Sn2ZnNa2S6 (space group Fdd2), at the r2SCAN+rVV10 geometry / G0W0 and the Bethe-Salpeter equation, for the lowest exciton, which may be dark or indirect / calculated optical energy gap 3.16 eV [observed: band gap 2.71 eV (orthorhombic)]
NaGe3P3 (space group Pmc21), structure relaxed at the r²SCAN level / G0W0 and the Wannier-Mott model, for the lowest exciton, which may be dark or indirect (remark: estimated for the indirect exciton, with the direct one at 2.22 eV, and with the binding by the Wannier–Mott model) / calculated optical energy gap 1.97 eV [observed: optical gap 2.06 eV (at an unstated temperature, by diffuse reflectance)]
zinc-blende InP (space group F-43m), at the r2SCAN+rVV10 geometry / r²SCAN with spin-orbit coupling, by independent particles and with the shift to HSE06's gap, where absorption reaches 1 per μm / calculated optical energy gap 1.47 eV [observed: band gap 1.3 eV (sphalerite)]
Ho2Ba3P4S16 (space group Pbcn), structure relaxed at the r²SCAN level / G0W0 and the Bethe-Salpeter equation, for the lowest exciton, which may be dark or indirect (remark: 4f levels left out) / calculated optical energy gap 3.76 eV
Ga2Na2GeS6 (space group Fdd2), structure relaxed at the r²SCAN level / r²SCAN with independent particles and HSE06's gap, where absorption reaches 1 per μm / calculated optical energy gap 4.02 eV [observed: band gap 3.1 eV]
chalcopyrite SnCdP2, at the r2SCAN+rVV10 geometry / r²SCAN with spin-orbit coupling, by independent particles and with the shift to HSE06's gap, where absorption reaches 1 per μm / calculated optical energy gap 1.33 eV [observed: band gap 1.15 eV (chalcopyrite)]
perovskite TaKO3, structure relaxed at the r²SCAN level / r²SCAN with independent particles and G0W0's gap, where absorption reaches 1 per μm (remark: by direct transitions alone, 0.72 eV above the indirect gap) / calculated optical energy gap 4.61 eV [observed: band gap 3.6 eV (n-type)]
In2BaO4 (space group P21/c), structure relaxed at the r²SCAN level / G0W0 and the Wannier-Mott model, for the lowest exciton, which may be dark or indirect (remark: with the binding by the Wannier–Mott model) / calculated optical energy gap 2.92 eV [observed: band gap 2.8 eV (monoclinic, powder, diffuse reflectance)]
paraelectric SbSI, at the r2SCAN+rVV10 geometry / r²SCAN+rVV10 with independent particles and G0W0's gap, where absorption reaches 1 per μm (remark: by direct transitions alone, 0.12 eV above the indirect gap) / calculated optical energy gap 2.60 eV [observed: optical gap 1.95 eV (paraelectric, 300 K, optical absorption edge)]
rock-salt NaBr (space group Fm-3m), on the r2SCAN+rVV10 structure / r²SCAN+rVV10 with independent particles and G0W0's gap, where absorption reaches 1 per μm / calculated optical energy gap 7.31 eV [observed: band gap 7.1 eV]
B6P (space group R-3m), on the r2SCAN structure / G0W0 and the Wannier-Mott model, for the lowest exciton, which may be dark or indirect (remark: estimated for the indirect exciton, with the direct one at 3.57 eV, and with the binding by the Wannier–Mott model) / calculated optical energy gap 3.30 eV [observed: band gap 3.3 eV (boron carbide type, 300 K, indirect, E perpendicular to c, optical absorption)]
zinc-blende AlP (space group F-43m), structure relaxed at the r²SCAN level / r²SCAN with independent particles and HSE06's gap, where absorption reaches 1 per μm (remark: by direct transitions alone, 1.92 eV above the indirect gap) / calculated optical energy gap 4.21 eV [observed: band gap 2.45 eV (300 K)]
perovskite ScTbO3, structure relaxed at the r²SCAN level / r²SCAN with independent particles and HSE06's gap, where absorption reaches 1 per μm (remark: 4f levels left out) / calculated optical energy gap 6.44 eV [observed: ScTbO3 (Pnma): band gap 5.61 eV (film, ellipsometry)]
C (space group Fd-3m), on the r2SCAN structure / r²SCAN with independent particles and HSE06's gap, where absorption reaches 1 per μm (remark: by direct transitions alone, 1.69 eV above the indirect gap) / calculated optical energy gap 7.00 eV [observed: band gap 5.4 eV (diamond, 300 K)]
delta-NaAsSe2, at the r2SCAN+rVV10 geometry / G0W0 and the Wannier-Mott model, for the lowest exciton, which may be dark or indirect (remark: with the binding by the Wannier–Mott model) / calculated optical energy gap 1.90 eV [observed: NaAsSe2 (Pc): optical gap 1.87 eV (roughly, from a Tauc plot that assumes a direct gap, at room temperature, by diffuse reflectance, on a powder)]
NbCsB2O6 (space group Pmn21), structure relaxed at the r²SCAN level / G0W0 and the Bethe-Salpeter equation, for the lowest exciton, which may be dark or indirect (remark: estimated for the indirect exciton, with the direct one at 4.90 eV) / calculated optical energy gap 4.59 eV
Fe2B2O5 (space group P-1), on the r2SCAN+U structure / r²SCAN+U with independent particles and HSE06's gap, where absorption reaches 1 per μm (remark: by direct transitions alone, 0.50 eV above the indirect gap) / calculated optical energy gap 4.00 eV [observed: band gap 3.6 eV (absorption edge from diffuse reflectance)]
Mo3Ni2O8 (space group P63mc), cell and ions relaxed in r2SCAN+U / r²SCAN+U with independent particles and HSE06's gap, where absorption reaches 1 per μm / calculated optical energy gap 2.83 eV [observed: band gap 1.7 eV (polar hexagonal A2Mo3O8 (kamiokite type), single crystal, optical transmittance)]
pyrite FeS2, structure relaxed at the r²SCAN level / r²SCAN with independent particles and HSE06's gap, where absorption reaches 1 per μm / calculated optical energy gap 2.88 eV
rock-salt CoO (space group Fm-3m), cell and ions relaxed in r2SCAN+U / r²SCAN+U with independent particles and HSE06's gap, where absorption reaches 1 per μm (remark: by direct transitions alone, 0.77 eV above the indirect gap) / calculated optical energy gap 4.25 eV
PbCl2-type SnCl2, at the r2SCAN+rVV10 geometry / r²SCAN+rVV10 with independent particles and HSE06's gap, where absorption reaches 1 per μm (remark: by direct transitions alone, 0.26 eV above the indirect gap) / calculated optical energy gap 4.16 eV [observed: band gap 3.9 eV]
Bi12GeO20 (space group I23), structure relaxed at the r²SCAN level / r²SCAN with independent particles and HSE06's gap, where absorption reaches 1 per μm (remark: by direct transitions alone, 0.36 eV above the indirect gap) / calculated optical energy gap 3.98 eV [observed: optical gap 3.0 eV (approximate absorption edge)]
Al3SrLiN4 (space group P-1), structure relaxed at the r²SCAN level / r²SCAN with independent particles and HSE06's gap, where absorption reaches 1 per μm (remark: by direct transitions alone, 0.63 eV above the indirect gap) / calculated optical energy gap 4.72 eV [observed: optical gap 4.7 eV]
cubic BaSnO3 (space group Pm-3m), on the r2SCAN structure / G0W0 and the Wannier-Mott model, for the lowest exciton, which may be dark or indirect (remark: estimated for the indirect exciton, with the direct one at 3.32 eV, and with the binding by the Wannier–Mott model) / calculated optical energy gap 2.86 eV [observed: band gap 3.0 eV (cubic perovskite, indirect, approximate)]
gamma-CuBr (space group F-43m), structure relaxed at the r²SCAN level / r²SCAN with independent particles and HSE06's gap, where absorption reaches 1 per μm / calculated optical energy gap 2.21 eV [observed: band gap 3.07 eV (1.6 K)]
wolframite-type MgWO4 (space group P2/c), on the r2SCAN structure / r²SCAN with independent particles and HSE06's gap, where absorption reaches 1 per μm (remark: by direct transitions alone, 0.08 eV above the indirect gap) / calculated optical energy gap 4.95 eV [observed: band gap 4.06 eV (wolframite, monoclinic)]
fluorite-type SrCl2, at the r2SCAN+rVV10 geometry / r²SCAN+rVV10 with independent particles and HSE06's gap, where absorption reaches 1 per μm (remark: by direct transitions alone, 0.50 eV above the indirect gap) / calculated optical energy gap 7.17 eV [observed: band gap 7.5 eV]
wurtzite CdSe (space group P63mc), at the r2SCAN+rVV10 geometry / r²SCAN+rVV10 with independent particles and G0W0's gap, where absorption reaches 1 per μm / calculated optical energy gap 1.85 eV [observed: band gap 1.74 eV (300 K)]
Tl6SeI4 (space group P4/mnc), at the r2SCAN+rVV10 geometry / r²SCAN+rVV10 with independent particles and HSE06's gap, where absorption reaches 1 per μm / calculated optical energy gap 2.00 eV [observed: band gap 1.86 eV (tetragonal, direct)]
corundum-type Rh2O3, structure relaxed at the r²SCAN level / G0W0 and the Bethe-Salpeter equation, for the lowest exciton, which may be dark or indirect (remark: estimated for the indirect exciton, with the direct one at 1.67 eV) / calculated optical energy gap 1.49 eV [observed: band gap 1.4 eV (I)]
triphylite (FeLiPO4), cell and ions relaxed in r2SCAN+U / r²SCAN+U with independent particles and HSE06's gap, where absorption reaches 1 per μm / calculated optical energy gap 4.29 eV
α-Cd3P2 (space group P42/nmc), structure relaxed at the r²SCAN level / G0W0 and the Wannier-Mott model, for the lowest exciton, which may be dark or indirect (remark: with the binding by the Wannier–Mott model) / calculated optical energy gap 0.44 eV [observed: band gap 0.5 eV (bulk)]